Simulation summary

## Ga<sub>2</sub>Lu (P6/mmm)
hybrid DFT (HSE06) results
remark: without LO-TO splitting
highest-frequency Γ mode without LO–TO splitting: 234 cm^-1

## InPS<sub>3</sub> (Immm)
DFT (PBEsol) results
remark: without LO-TO splitting
highest-frequency Γ mode without LO–TO splitting: 623 cm^-1

## SrCd2Sn2 (P21/m)
DFT (PBEsol) results
remark: without LO-TO splitting
highest-frequency Γ mode without LO–TO splitting: 178 cm^-1

## ZnPt<sub>4</sub>Fe (P4/mmm)
PET-OMat-S (machine-learned potential) results
remark: without LO-TO splitting
highest-frequency Γ mode without LO–TO splitting: 241 cm^-1

## Na3Mg4Y (P4/mmm)
DFT (r2SCAN) results
remark: without LO-TO splitting
highest-frequency Γ mode without LO–TO splitting: 196 cm^-1

## Cd4S3Te (Cmmm)
PET-MAD-S 1.6 (machine-learned potential) results
remark: without LO-TO splitting
highest-frequency Γ mode without LO–TO splitting: 239 cm^-1

## NiPdFeCo (P2/m)
DFT (r2SCAN) results
remark: doubtful: the cell isn't fully relaxed; without LO-TO splitting
highest-frequency Γ mode without LO–TO splitting: 283 cm^-1

## Nb2Ru (P-3m1)
MACE-MPA-0 (machine-learned potential) results
remark: without LO-TO splitting
highest-frequency Γ mode without LO–TO splitting: 236 cm^-1

## Hg<sub>3</sub>CaSTe<sub>3</sub> (Amm2)
DFT (PBEsol) results
remark: without LO-TO splitting
highest-frequency Γ mode without LO–TO splitting: 222 cm^-1

## Pt<sub>3</sub>Co (P4/nmm)
DFT (PBEsol) results
remark: without LO-TO splitting
highest-frequency Γ mode without LO–TO splitting: 254 cm^-1

## CuCoTa<sub>2</sub> (I4/mmm)
DFT (PBEsol) results
remark: without LO-TO splitting
highest-frequency Γ mode without LO–TO splitting: 239 cm^-1

## calcium carbide (I4/mmm), at 8 GPa
DFT (PBEsol) results
remark: without LO-TO splitting
highest-frequency Γ mode without LO–TO splitting: 1882 cm^-1
experimental value: CaC2 (I4/mmm) at ambient pressure: highest zone-centre phonon 1860 cm⁻¹ (powder)

## Ga<sub>2</sub>Ni<sub>4</sub>LuLa (P-6m2)
hybrid DFT (HSE06) results
remark: without LO-TO splitting
highest-frequency Γ mode without LO–TO splitting: 237 cm^-1

## VCr2B4 (Immm)
MACE-MPA-0 (machine-learned potential) results
remark: without LO-TO splitting
highest-frequency Γ mode without LO–TO splitting: 868 cm^-1

## Zn<sub>2</sub>CdMgO<sub>4</sub> (P3m1)
MACE-MPA-0 (machine-learned potential) results
remark: without LO-TO splitting
highest-frequency Γ mode without LO–TO splitting: 560 cm^-1

## AgInSn (F-43m)
DFT (LDA) results
remark: without LO-TO splitting
highest-frequency Γ mode without LO–TO splitting: 141 cm^-1

## GaCoSc<sub>2</sub> (P4/mmm)
DFT (PBEsol) results
remark: without LO-TO splitting
highest-frequency Γ mode without LO–TO splitting: 278 cm^-1

## BiAg<sub>3</sub>Rb<sub>2</sub>NaSb (R3m)
PET-OMat-S (machine-learned potential) results
remark: without LO-TO splitting
highest-frequency Γ mode without LO–TO splitting: 178 cm^-1

## Pb2BiNbO6 (C2/m)
MACE-MPA-0 (machine-learned potential) results
remark: without LO-TO splitting
highest-frequency Γ mode without LO–TO splitting: 676 cm^-1

## Ta<sub>2</sub>Hf<sub>2</sub>C<sub>3</sub> (C2/m)
MACE-MPA-0 (machine-learned potential) results
remark: without LO-TO splitting
highest-frequency Γ mode without LO–TO splitting: 653 cm^-1

## Al<sub>3</sub>Ir<sub>4</sub>Fe (P4/mmm)
DFT (PBEsol) results
remark: without LO-TO splitting
highest-frequency Γ mode without LO–TO splitting: 412 cm^-1

## CaPd2Sn2 (I4/mmm)
PET-OMat-S (machine-learned potential) results
remark: without LO-TO splitting
highest-frequency Γ mode without LO–TO splitting: 182 cm^-1

## Ga<sub>4</sub>SrGe<sub>3</sub> (P4/mmm)
MACE-MPA-0 (machine-learned potential) results
remark: doubtful: it relaxed to a cell whose proportions differ from the given one's by over 8%; without LO-TO splitting
highest-frequency Γ mode without LO–TO splitting: 147 cm^-1

## Sn<sub>3</sub>NiRu<sub>2</sub> (Cmmm)
DFT (PBEsol) results
remark: without LO-TO splitting
highest-frequency Γ mode without LO–TO splitting: 253 cm^-1

## ZnHg<sub>2</sub>CdTe<sub>4</sub> (R3m)
MACE-MPA-0 (machine-learned potential) results
remark: without LO-TO splitting
highest-frequency Γ mode without LO–TO splitting: 162 cm^-1

## HfBa<sub>2</sub>Se<sub>4</sub> (P2<sub>1</sub>/m)
PET-OMat-S (machine-learned potential) results
remark: without LO-TO splitting
highest-frequency Γ mode without LO–TO splitting: 250 cm^-1

## AlAg<sub>2</sub>AuSc<sub>4</sub> (R-3m)
DFT (PBEsol) results
remark: without LO-TO splitting
highest-frequency Γ mode without LO–TO splitting: 280 cm^-1

## ZnPdSrAs<sub>2</sub> (I-4m2)
PET-MAD-S 1.6 (machine-learned potential) results
remark: without LO-TO splitting
highest-frequency Γ mode without LO–TO splitting: 181 cm^-1

## Sn<sub>2</sub>Ba<sub>4</sub>Sb<sub>5</sub> (P2/m)
PET-OMat-S (machine-learned potential) results
remark: without LO-TO splitting
highest-frequency Γ mode without LO–TO splitting: 146 cm^-1

## Cu5PS4Cl2 (Amm2)
MACE-MPA-0 (machine-learned potential) results
remark: without LO-TO splitting
highest-frequency Γ mode without LO–TO splitting: 446 cm^-1

## K<sub>3</sub>CsS<sub>2</sub> (P-4m2)
DFT (r2SCAN) results
remark: without LO-TO splitting
highest-frequency Γ mode without LO–TO splitting: 184 cm^-1

## FeHf<sub>2</sub>Si (Cmcm)
MACE-MPA-0 (machine-learned potential) results
remark: without LO-TO splitting
highest-frequency Γ mode without LO–TO splitting: 257 cm^-1